Calculated properties

r2SCAN meta-GGA gives TaNb6N7 (R-3) (at 6 GPa) a change in volume of -1.841 %.
PET-MAD-S 1.6 (machine-learned potential) gives InBN2 (#160) an elastic constant C11 of -85.17 GPa, an elastic constant C12 of 456.4 GPa, an elastic constant C13 of 122.3 GPa, an elastic constant C33 of 555.3 GPa and an elastic constant C44 of 49.54 GPa.
GGA-PBEsol predicts that PNbS4 (I-4) (+2% biaxial strain in the (001) plane) has a lattice constant a of 5.700 Å, a lattice constant c of 9.262 Å, a density of 2.783 g/cm³, a mean distance to the nearest neighbour of 2.164 Å, a shortest distance from P to its first shell of neighbours of 2.134 Å and a longest distance from P to its first shell of neighbours of 2.134 Å.
GGA-PBEsol predicts that ordered Ga0.25Al0.75N (#215) (+1.8% shear strain between [001] and [110]) (remark: doubtful) has a hole mass (harmonic mean over directions) of 0.683 m_e.
GGA-PBE gives Al3AgSn (Cm) a density of states within about 0.2 eV of the Fermi level of 0.395 states/eV per atom.
PET-OMat-S (machine-learned potential) gives CsK (Pm-3m) (-3% biaxial strain in the (001) plane) a lowest optical phonon at the zone centre (negative if imaginary) of 50.73 cm⁻¹.
GGA-PBEsol gives half-Heusler TmNiBi a volume of 22 Å³/atom.
GGA-PBEsol gives cubic PbTiO3 (#221) a lattice constant a of 3.923 Å, a density of 8.333 g/cm³ and a mean distance to the nearest neighbour of 2.124 Å. Experimentally, it has a = 3.961 Å (cubic perovskite). Experimentally, PbTiO3 (P4mm) has a density of 7.9 g/cm³ (single crystal).
rev-vdW-DF2 gives GePbCSn (#156) a volume of 23 Å³/atom.
r2SCAN meta-GGA gives CuCdSe2 (#160) (on the lattice of CuZnSe2) a density of states within about 0.2 eV of the Fermi level of 0.477 states/eV per atom and a mean Fermi velocity of 4.755 10⁵ m/s.
EAM (force field) predicts that Au5Ag2 (#166) (+0.75% biaxial strain in the (0001) plane) has a volume of 17 Å³/atom.
TPSS predicts that ordered Hf0.5Ti0.5O2 (#109) (+1.5% biaxial strain in the (001) plane) has a computed smallest direct gap of 2.549 eV.
GFN1-xTB (tight binding) gives MoPtS4 (#164) (+1% uniaxial strain along [0001]) a computed band gap of 0.0 eV.
r2SCAN meta-GGA gives GaAlNAs (#160) (+0.75% biaxial strain in the (0001) plane) a volume of 17 Å³/atom.
GGA-PBEsol gives Li6CoPb2 (#189) a density of states within about 0.2 eV of the Fermi level of 0.660 states/eV per atom, a spin polarisation near the Fermi level of -58.23 % and a largest spin moment on one atom of 1.367 μB.
HSE06 hybrid DFT gives an ultrathin sheet of Cu2WS4 (+2% biaxial strain in its plane) a computed smallest direct gap of 2.711 eV.
GGA-PBEsol predicts that Ba2H3NO6 (#189) (+1.2% biaxial strain in the (0001) plane) has a lattice constant a of 6.974 Å, a lattice constant c of 3.730 Å, a density of 4.098 g/cm³, a mean distance to the nearest neighbour of 1.372 Å, a shortest distance from Ba to its first shell of neighbours of 2.766 Å and a longest distance from Ba to its first shell of neighbours of 3.049 Å. Experiment gives unstrained Ba2H3NO6 (P-62m) a = 6.907, c = 3.803 Å (single crystal, single-crystal X-ray diffraction).
PET-OMat-S (machine-learned potential) predicts that Fe3Co3Cd2C2 (P4mm) has a formation energy of 0.1 eV/atom.
SCAN predicts that PtCu (#166) has a density of states within about 0.2 eV of the Fermi level of 0.521 states/eV per atom and a mean Fermi velocity of 6.441 10⁵ m/s.
DFT-LDA predicts that Mg2Cd4Se3Te3 (#156) has a volume of 29 Å³/atom.
GGA-PBEsol gives Ca3HgO4 (#123) an elastic constant C33 of 207.0 GPa, an elastic constant C44 of 57.96 GPa, a Poisson's ratio (Hill average) of 0.280, a longitudinal speed of sound in a polycrystal of 5.851 km/s, a transverse speed of sound in a polycrystal of 3.234 km/s and an elastic Debye temperature of 448.4 K.
DFT-LDA gives Ru3Al (#225) a density of states within about 0.2 eV of the Fermi level of 1.251 states/eV per atom, a mean Fermi velocity of 1.795 10⁵ m/s, a shear modulus (Hill average) of 35.29 GPa, a Young's modulus (Hill average) of 101.6 GPa, an elastic constant C11 of 286.8 GPa and an elastic constant C12 of 278.8 GPa.
r2SCAN meta-GGA gives Mg2GeSiO6 (Cc) (+2.4% uniaxial strain along [010]) a longest distance from Si to its first shell of neighbours of 1.661 Å and a mean transverse strain of -0.647 %.
GGA-PBEsol gives HgZnSSe (#160) (+1.5% biaxial strain in the (0001) plane) a strain normal to the (0001) plane of -1.184 %.
GGA-PBE gives W2TeO9 (#65) (-3.6% uniaxial strain along [100]) (remark: doubtful) a hole mass (harmonic mean over directions) of 1.708 m_e and an energy relative to the unstrained cell of 22.45 meV/atom.
GGA-PBE gives SrHfCO (#160) (-2.4% biaxial strain in the (0001) plane) a volume of 15 Å³/atom.
PET-OMat-S (machine-learned potential) gives ZrO2 (#29) (-2.4% biaxial strain in the (100) plane) a volume of 11 Å³/atom. When unstrained ZrO2 (Pca21) is measured, the volume is 11.28 Å³/atom (diffraction).
HSE06@PBE gives AsAlO3 (#160) (at 1.5 GPa) a computed band gap of 5.4 eV.
r2SCAN meta-GGA gives NbCrN (#129) (-1% biaxial strain in the (001) plane) a volume of 11 Å³/atom. When unstrained NbCrN (P4/nmm) is measured, the volume is 11.36 Å³/atom (diffraction).
SevenNet-l3i5 (machine-learned potential) predicts that BaAl2ZrO6 (#155) has a volume of 11 Å³/atom.
PBEsol+D3(BJ) predicts that zinc-blende GaP (#216) (+1.5% shear strain between [110] and [001]) has a hole mass (harmonic mean over directions) of 0.223 m_e, an energy relative to the unstrained cell of 0.928 meV/atom and a shear stress of 0.979 GPa. Experimentally, unstrained GaP (F-43m) has a hole mass of 0.5 m_e (mean value).
GGA-PBEsol gives Ge3C (#156) (-2.4% uniaxial strain along [11-20]) a volume of 17 Å³/atom.